First-principles data

- AcN in Fm-3m: DFT (r2SCAN) E_form -1.29 eV atom⁻¹
- Ac2SbTe in P4/mmm: DFT (r2SCAN) E_form -1.68 eV atom⁻¹
- Ca3NCl3 in Pm-3m: r²SCAN+rVV10 E_form -2.13 eV atom⁻¹
- omeiite (OsAs2) in Pnnm: r²SCAN+rVV10 E_form -0.29 eV atom⁻¹
- LiMg2Si in Fm-3m: DFT (r2SCAN) E_form -0.03 eV atom⁻¹
- beta-VO(PO4) in Pnma: r²SCAN+rVV10 E_form -2.47 eV atom⁻¹; vs experimental value: VO(PO4) (phase not stated): formation enthalpy = -1658.5 kJ/mol (298 K)
- hexagonal CsCdBr3: r²SCAN+rVV10 E_form -1.50 eV atom⁻¹; vs experimental value: formation enthalpy = -743 kJ/mol, or -1.54 eV/atom (powder, 298.1 K, solution calorimetry)
- MgCl2 in I-42d: DFT (r2SCAN) E_form -2.06 eV atom⁻¹; vs experimental value: MgCl2 (R-3m): formation enthalpy = -641.32 kJ/mol (298.15 K)
- ScGe in Cmcm: DFT (r2SCAN) E_form -0.90 eV atom⁻¹
- Ti3WC4 in Pm-3m: DFT (r2SCAN) E_form -0.78 eV atom⁻¹
- clinopyroxene CaZnGe2O6 in C2/c: DFT (r2SCAN) E_form -2.15 eV atom⁻¹
- Ba2Pt2H in Pmmn: DFT (r2SCAN) E_form -0.80 eV atom⁻¹
- Rh8Cu3Sn6 in R-3: DFT-PBEsol E_form -0.35 eV atom⁻¹
- BaCu in R-3m: r²SCAN+rVV10 E_form -0.02 eV atom⁻¹
- KVO2(OH)2 in P21: DFT (r2SCAN) E_form -1.94 eV atom⁻¹
- Na2Pt in P6/mmm: DFT-PBE E_form -0.13 eV atom⁻¹